| formula | symmetry | system | experimental value | functional | remark | result |
|---|---|---|---|---|---|---|
| HfAu2 | I4/mmm | - | - | LDA | - | net magnetization 0.00 μB per atom |
| rutile titanium dioxide | P42/mnm | r²SCAN-relaxed geometry | smallest direct gap = 3.2 eV (rutile) | HLE17 | - | calculated minimum direct energy gap 1.93 eV |
| CaB3O3(OH)5·4H2O | P21/c | - | - | optB86b-vdW | it relaxed far from the starting structure | compression modulus 34 GPa |
| rock-salt sodium fluoride | - | - | a = 4.62 Å (cubic) | GGA-PBEsol | - | lattice constant a 4.636 Å |
| B2 ScIr | Pm-3m | - | formation enthalpy = -180 kJ/mol (give or take 0.031, by direct synthesis calorimetry) | HSEsol | - | ΔHf -1.21 eV atom⁻¹ |
| B1 cerium monosulfide | - | - | - | r2SCAN+D3 | in its own antiferromagnetic order | net magnetization 0.00 μB per atom |
| neodymium gallate (NdGaO3) | Pnma | - | - | revPBE+D3 | the highest polar mode's | Γ-point TO mode frequency 574 cm⁻¹ |
| CuN3 | I41/a | - | - | PBE+D3 | - | ion-clamped dielectric constant 5.76 |
| Rb2Cu2TiS4 | P42/mcm | r²SCAN-relaxed geometry | band gap = 2.19 eV (optical absorption) | HSE | - | calculated E_gap 2.63 eV |
| Cu3Mg(OH)6Cl2 | P-3m1 | - | a = 6.273, c = 5.747 Å (293 K, diffraction) | BEEF-vdW | - | lattice constant a 6.379 Å; lattice parameter c 5.901 Å |
| tetragonal silver indium selenide | - | cell and ions relaxed in r2SCAN+rVV10 | band gap = 1.24 eV (chalcopyrite, direct) | mTASK | - | calculated minimum direct energy gap 1.29 eV |
| MgBr2 | P-3m1 | - | formation enthalpy = -524.2 kJ/mol (powder, 298 K, solution calorimetry) | PET-MAD (a learned potential that was trained on r2SCAN), at its own relaxed structure and not DFT's | - | ΔHf -1.72 eV atom⁻¹ |
| cubic Laves phase lanthanum dialuminide | Fd-3m | - | C11 = 144 GPa | vdW-DF-cx | - | isotropic shear modulus 47.6 GPa; isotropic Young's modulus 117 GPa; ν_iso 0.228; single-crystal elastic constant C11 147 GPa; single-crystal elastic constant C12 34.0 GPa; single-crystal elastic constant C13 34.0 GPa |
| AlVTe2O8 | P21/c | - | volume = 13.05 Å³/atom (298 K, diffraction) | rev-vdW-DF2 | - | cell volume per atom 12.9 Å3/atom |
| dysprosium(III) sulfide (Dy2S3) | Pnma | - | - | SCAN | - | ΔHf -2.36 eV atom⁻¹ |
| RhAs3 | Im-3 | - | - | revPBE+D3 | - | single-crystal elastic constant C33 248 GPa; single-crystal elastic constant C44 74.1 GPa; single-crystal elastic constant C66 74.1 GPa |